Computed values

Crystal  Space group  Case  Method  Remark  Average volume per atom [A^3/atom]  measured
rhombohedral Pb3MgSe4  R-3m  -  PBE  -  27.7  -
hexagonal FeI3O9  P6_3  ε_[0001] = +1.6%, uniaxial  PBE  not the ground state  15.8  -
hexagonal WN  P6_3mc  under biaxial strain of +2% in the (0001) plane  MACE-MPA-0 (machine-learned potential)  -  12.0  unstrained WN (P-6m2): volume 10.23 Å³/atom (diffraction)
orthorhombic GaB5N3P3  Amm2  under 0.5 GPa  GFN1-xTB (tight binding)  -  13.7  -
Ba2RuNbO6  P4/mmm  +3% biaxial strain in the (110) plane  vdW-DF2  -  15.2  -
cubic CsGaO2  Fd-3m  under 15 GPa  LDA  -  16.9  -
1T-HfS2  P-3m1  -1% biaxial strain in the (0001) plane  LDA  -  20.2  -
tetragonal Pb3Hf3Al2C2  P-4m2  -  PET-OMat-S (machine-learned potential)  -  22.7  -